Calculated properties

AM05 run on LiHg3 (space group No. 194), under +1.2% of biaxial strain in the (0001) plane finished: DOS within ~0.4 eV of EF = 0.263 states/eV per atom
DFT (PBEsol) run on Ru2Pt (space group Immm), neutral Ru-on-Pt antisite, 27-atom cell finished: DOS within ~0.4 eV of EF = 0.916 states/eV per atom
DFT (PBEsol) run on PdSe(11-20) surface (space group No. 194), 5.7 Å film finished: DOS within ~0.4 eV of EF = 0.572 states/eV per atom
DFT (PBE) run on Nb4CN4 (space group No. 87) finished: DOS within ~0.4 eV of EF = 0.233 states/eV per atom, enthalpy of mixing ΔH_mix from the I4/m end members Nb4N5 and Nb4C5 = -3.389 meV/atom
DFT-LDA run on Pt2NiCu9 (space group No. 123), point defect Au_Cu (site 4 of 4), 11.1% Au (remark: doubtful) finished: DOS within ~0.4 eV of EF = 0.449 states/eV per atom
DFT (PBE) run on tetragonal WSi2 (space group No. 139), point defect Sn_Si, under +2% of biaxial strain in the (001) plane, 10% Sn finished: DOS within ~0.4 eV of EF = 0.151 states/eV per atom
DFT-LDA run on TiTaRuCo (space group P4mm) finished: DOS within ~0.4 eV of EF = 1.089 states/eV per atom, maximum spin magnetic moment on a single atom = 0.001 μ_B
DFT-LDA run on Zr2VN3 (space group No. 164), point defect C_N (next to 3 V and 3 Zr), 1 in 12 (remark: doubtful) finished: DOS within ~0.4 eV of EF = 0.438 states/eV per atom
PBE+rVV10L run on In8N7As (space group Cm) finished: DOS within ~0.4 eV of EF = 0.058 states/eV per atom
DFT (PBE) run on CrSe (space group No. 194) (remark: not the ground state) finished: DOS within ~0.4 eV of EF = 0.604 states/eV per atom, DOS spin polarization near EF = 38.73 %, maximum spin magnetic moment on a single atom = 3.778 μ_B [experiment: ordered moment 2.9 μB (powder, for Cr, in the basal plane, neutron diffraction)]
SCAN run on TiN (space group P63/mmc) finished: DOS within ~0.4 eV of EF = 0.345 states/eV per atom
DFT (PBEsol) run on L12 Ni3Pt finished: DOS within ~0.4 eV of EF = 1.501 states/eV per atom, DOS spin polarization near EF = -51.39 %, maximum spin magnetic moment on a single atom = 0.679 μ_B, Drude plasma energy ħω_p averaged over directions = 6.655 eV, direction-averaged ρλ = 4.428 10⁻¹⁶ Ω m², enthalpy of mixing ΔH_mix with respect to pure Fm-3m nickel and Fm-3m platinum = -65.73 meV/atom
DFT (PBE) run on Ti2CSn MAX phase (space group No. 194), point defect Ti_i (q = 0), 32-atom cell finished: DOS within ~0.4 eV of EF = 0.553 states/eV per atom
DFT-LDA run on Ge3Sn (space group No. 8) finished: DOS within ~0.4 eV of EF = 0.080 states/eV per atom
DFT (PBEsol) run on ScVSi2S2 (space group No. 99) finished: DOS within ~0.4 eV of EF = 0.438 states/eV per atom
DFT (PBE) run on LiB4Ge (space group No. 47), point defect In_Li, 1 in 4 finished: DOS within ~0.4 eV of EF = 0.246 states/eV per atom